[PET-MAD-S 1.6 (machine-learned potential)] WSiC₂ (space group R3m): Hill shear modulus = 112.6 GPa, E_Hill = 291.6 GPa, elastic constant C11 = 403.4 GPa, elastic constant C12 = 137.5 GPa, elastic constant C13 = 141.6 GPa, elastic constant C33 = 496.7 GPa
[SevenNet-l3i5 (machine-learned potential)] intermetallic ZnLaCoAl₂ (space group P4/mmm): Hill shear modulus = 36.38 GPa, E_Hill = 95.08 GPa, elastic constant C11 = 202.0 GPa, elastic constant C12 = 32.75 GPa, elastic constant C13 = 20.63 GPa, elastic constant C33 = 187.6 GPa
[PET-OMAD-S (machine-learned potential)] CaBiTe3 (space group C2/m) (remark: doubtful: it relaxed to a cell whose proportions differ from the given one's by over 8%): Hill shear modulus = 5.06 GPa, E_Hill = 14.21 GPa, Hill-averaged Poisson ratio = 0.405, longitudinal wave speed cL in a polycrystal = 2.432 km/s, polycrystalline shear wave velocity = 0.973 km/s, ΘD (elastic) = 96.53 K
[SevenNet-0 (machine-learned potential)] CaIn3Zn (space group I4mm): Hill shear modulus = 5.40 GPa, E_Hill = 15.46 GPa, elastic constant C11 = 42.23 GPa, elastic constant C12 = 37.70 GPa, elastic constant C13 = 31.60 GPa, elastic constant C33 = 54.89 GPa
[GGA-PBEsol] Sc₃RhIn₃Si₂ (scandium rhodium indium silicide) (space group P6̄2m): Hill shear modulus = 59.43 GPa, E_Hill = 149.9 GPa, elastic constant C11 = 174.9 GPa, elastic constant C12 = 68.25 GPa, elastic constant C13 = 75.03 GPa, elastic constant C33 = 155.9 GPa
[MACE-MPA-0+D3(BJ) (machine-learned potential)] Cs₂SiGeH₆ (space group Pm) (remark: doubtful: it relaxed to a cell whose proportions differ from the given one's by over 8%): Hill shear modulus = 6.26 GPa, E_Hill = 16.39 GPa, Hill-averaged Poisson ratio = 0.309, longitudinal wave speed cL in a polycrystal = 2.704 km/s, polycrystalline shear wave velocity = 1.420 km/s, ΘD (elastic) = 174.4 K
[GGA-PBEsol] AgCuIn₂Se₃S (space group P1): Hill shear modulus = 18.65 GPa, E_Hill = 50.74 GPa, highest phonon frequency at q = 0 for the cell used in the calculation = 296.4 cm^-1, mixing energy relative to AgCuIn₂Se₄ and AgCuIn₂S₄ in the I4̄ structure = 1.262 meV per atom, Hill-averaged Poisson ratio = 0.360, longitudinal wave speed cL in a polycrystal = 3.898 km/s
[MACE-MPA-0 (machine-learned potential)] intermetallic Pd₄NiAu (space group P4/mmm): Hill shear modulus = 49.66 GPa, E_Hill = 134.2 GPa, elastic constant C11 = 222.9 GPa, elastic constant C12 = 88.25 GPa, elastic constant C13 = 136.9 GPa, elastic constant C33 = 188.0 GPa
[GGA-PBEsol] ScAl₂GaN₄ (scandium aluminum gallium nitride) (space group Pmm2): Hill shear modulus = 78.57 GPa, E_Hill = 205.8 GPa, Hill-averaged Poisson ratio = 0.310, longitudinal wave speed cL in a polycrystal = 8.414 km/s, polycrystalline shear wave velocity = 4.417 km/s
[PET-MAD-S 1.6 (machine-learned potential)] BeCd₂ZnSe₄ (beryllium cadmium zinc selenide) (space group R3m): Hill shear modulus = 21.54 GPa, E_Hill = 57.15 GPa, elastic constant C11 = 81.37 GPa, elastic constant C12 = 37.72 GPa, elastic constant C13 = 35.93 GPa, elastic constant C33 = 117.4 GPa
[SevenNet-0 (machine-learned potential)] In₂Al₃As₃Bi₂ (space group Imm2): Hill shear modulus = 13.98 GPa, E_Hill = 38.19 GPa, Hill-averaged Poisson ratio = 0.366, longitudinal wave speed cL in a polycrystal = 3.496 km/s, polycrystalline shear wave velocity = 1.608 km/s, ΘD (elastic) = 175.0 K
[MACE-MPA-0 (machine-learned potential)] Ca₃BeN₂O (space group P4/mmm): Hill shear modulus = 54.06 GPa, E_Hill = 136.4 GPa, elastic constant C11 = 184.3 GPa, elastic constant C12 = 48.22 GPa, elastic constant C13 = 43.81 GPa, elastic constant C33 = 218.7 GPa
[GGA-PBEsol] AgCuCdSnSe₄ (space group I4̄): Hill shear modulus = 17.29 GPa, E_Hill = 47.18 GPa, elastic constant C11 = 72.57 GPa, elastic constant C12 = 52.63 GPa, elastic constant C13 = 50.86 GPa, elastic constant C33 = 69.34 GPa
[MACE-MPA-0 (machine-learned potential)] CaSnN₂O₈ (space group C2/m) (remark: doubtful: the cell is unstable against strain in DFT): Hill shear modulus = 40.75 GPa, E_Hill = 105.1 GPa, Hill-averaged Poisson ratio = 0.290, longitudinal wave speed cL in a polycrystal = 6.148 km/s, polycrystalline shear wave velocity = 3.343 km/s, ΘD (elastic) = 485.7 K
[GGA-PBEsol] SrMgBiH (strontium magnesium bismuth hydride) (space group P4/nmm): Hill shear modulus = 26.02 GPa, E_Hill = 62.99 GPa, elastic constant C11 = 83.51 GPa, elastic constant C12 = 15.66 GPa, elastic constant C13 = 22.60 GPa
[r²SCAN] Cu₂InGaO₄ (copper indium gallium oxide) (space group P2/m): Hill shear modulus = 50.04 GPa, E_Hill = 135.5 GPa, Hill-averaged Poisson ratio = 0.354, longitudinal wave speed cL in a polycrystal = 5.918 km/s, polycrystalline shear wave velocity = 2.813 km/s
[PET-OMAD-S (machine-learned potential)] rock-salt stannous telluride: Hill shear modulus = 21.67 GPa, E_Hill = 55.76 GPa, elastic constant C11 = 123.2 GPa, elastic constant C12 = 3.70 GPa, elastic constant C44 = 9.21 GPa, Hill-averaged Poisson ratio = 0.286 [expt.: shear modulus 20.8 GPa (isotropic average of measured elastic constants), Young's modulus 51.2 GPa (ultrasonic pulse echo), C11 112.5 GPa (298 K), C12 2.1 GPa (298 K), C44 11.72 GPa (298 K), Poisson's ratio 0.267 (isotropic average of measured elastic constants)]
[PET-OMat-S (machine-learned potential)] B5P2AsBi2 (space group C2): Hill shear modulus = 96.58 GPa, E_Hill = 226.2 GPa, highest phonon frequency at q = 0 for the cell used in the calculation = 712.3 cm^-1, Hill-averaged Poisson ratio = 0.171, longitudinal wave speed cL in a polycrystal = 6.073 km/s, polycrystalline shear wave velocity = 3.826 km/s
[GGA-PBEsol] Na₂Li₂CaP₂ (sodium lithium calcium phosphide) (space group R3̄m): Hill shear modulus = 29.03 GPa, E_Hill = 69.46 GPa, elastic constant C11 = 90.03 GPa, elastic constant C12 = 19.56 GPa, elastic constant C13 = 21.07 GPa
[MACE-MPA-0 (machine-learned potential)] intermetallic TaVSn (space group Imma): Hill shear modulus = 69.10 GPa, E_Hill = 183.5 GPa, Hill-averaged Poisson ratio = 0.328, longitudinal wave speed cL in a polycrystal = 4.969 km/s, polycrystalline shear wave velocity = 2.513 km/s, ΘD (elastic) = 321.6 K
[PBE0] MgYInSiO6 (space group R3): Hill shear modulus = 90.35 GPa, E_Hill = 225.2 GPa, highest phonon frequency at q = 0 for the cell used in the calculation = 762.4 cm^-1, mixing energy relative to MgY₂SiO₆ and MgIn₂SiO₆ in the R3̄ structure = 13.33 meV per atom, Hill-averaged Poisson ratio = 0.246, longitudinal wave speed cL in a polycrystal = 6.861 km/s
[PET-OMat-S (machine-learned potential)] intermetallic Pt₂CoIn (space group P4/mmm): Hill shear modulus = 55.60 GPa, E_Hill = 149.7 GPa, elastic constant C11 = 195.9 GPa, elastic constant C12 = 138.3 GPa, elastic constant C13 = 140.6 GPa, elastic constant C33 = 231.6 GPa
[PET-OMAD-S (machine-learned potential)] Cu2HgSnS2Te2 (space group C2): Hill shear modulus = 20.13 GPa, E_Hill = 54.13 GPa, highest phonon frequency at q = 0 for the cell used in the calculation = 303.4 cm^-1, Hill-averaged Poisson ratio = 0.345, longitudinal wave speed cL in a polycrystal = 3.644 km/s, polycrystalline shear wave velocity = 1.774 km/s
[MACE-MPA-0 (machine-learned potential)] Ga₂Al₂B₂Sb₅P (space group C2): Hill shear modulus = 25.51 GPa, E_Hill = 67.89 GPa, highest phonon frequency at q = 0 for the cell used in the calculation = 443.7 cm^-1, mixing energy relative to GaAlBP₃ and GaAlBSb₃ in the Imm2 structure = 15.81 meV per atom, Hill-averaged Poisson ratio = 0.331, Vickers hardness predicted by an empirical model = 3.852 GPa
[PET-MAD-S 1.6 (machine-learned potential)] SrZrF6 (space group P312): Hill shear modulus = 13.51 GPa, E_Hill = 34.04 GPa, elastic constant C11 = 28.71 GPa, elastic constant C12 = 14.90 GPa, elastic constant C13 = 22.50 GPa, elastic constant C33 = 51.83 GPa
[MACE-MPA-0 (machine-learned potential)] intermetallic Pd₃PtSn₄ (space group Pm): Hill shear modulus = 30.11 GPa, E_Hill = 80.37 GPa, highest phonon frequency at q = 0 for the cell used in the calculation = 167.6 cm^-1, mixing energy relative to PdSn and PtSn in the Pnma structure = -4.704 meV per atom, Hill-averaged Poisson ratio = 0.335, longitudinal wave speed cL in a polycrystal = 3.434 km/s
[SevenNet-0 (machine-learned potential)] intermetallic La₃Fe₂RuCo₆ (space group C2/m): Hill shear modulus = 26.83 GPa, E_Hill = 73.01 GPa, highest phonon frequency at q = 0 for the cell used in the calculation = 253.8 cm^-1, mixing energy relative to LaRuCo₂ and LaFeCo₂ in the R3̄m structure = -12.95 meV per atom, Hill-averaged Poisson ratio = 0.361, longitudinal wave speed cL in a polycrystal = 4.026 km/s
[PET-OMAD-S (machine-learned potential)] CdCN2 (space group C2/m): Hill shear modulus = 21.47 GPa, E_Hill = 59.77 GPa, Hill-averaged Poisson ratio = 0.392, longitudinal wave speed cL in a polycrystal = 4.998 km/s, polycrystalline shear wave velocity = 2.104 km/s, ΘD (elastic) = 300.9 K
[PET-OMAD-S (machine-learned potential)] In₃AlGa₂P₆ (indium aluminum gallium phosphide) (space group C2/m): Hill shear modulus = 46.61 GPa, E_Hill = 117.9 GPa, highest phonon frequency at q = 0 for the cell used in the calculation = 320.1 cm^-1, Hill-averaged Poisson ratio = 0.265, longitudinal wave speed cL in a polycrystal = 5.253 km/s, polycrystalline shear wave velocity = 2.971 km/s
[PET-OMAD-S (machine-learned potential)] indium orthoarsenate (InAsO₄) (space group Cmcm): Hill shear modulus = 40.70 GPa, E_Hill = 104.0 GPa, Hill-averaged Poisson ratio = 0.277, longitudinal wave speed cL in a polycrystal = 5.008 km/s, polycrystalline shear wave velocity = 2.782 km/s, ΘD (elastic) = 388.8 K
[SevenNet-l3i5 (machine-learned potential)] SrCaIr₂Fe₂Ge₄ (space group C222): Hill shear modulus = 36.29 GPa, E_Hill = 94.19 GPa, highest phonon frequency at q = 0 for the cell used in the calculation = 245.4 cm^-1, mixing energy relative to CaIrFeGe₂ and SrIrFeGe₂ in the I4̄m2 structure = 4.079 meV per atom, Hill-averaged Poisson ratio = 0.298, longitudinal wave speed cL in a polycrystal = 3.895 km/s
[GGA-PBEsol] SrFeOsO6 (space group P312) (remark: doubtful): Hill shear modulus = 44.18 GPa, E_Hill = 116.6 GPa, highest phonon frequency at q = 0 for the cell used in the calculation = 692.0 cm^-1, max. atomic spin moment ms = 1.304 Bohr magnetons, mixing energy relative to SrOs₂O₆ and SrFe₂O₆ in the P3̄1m structure = -77.84 meV per atom, Hill-averaged Poisson ratio = 0.320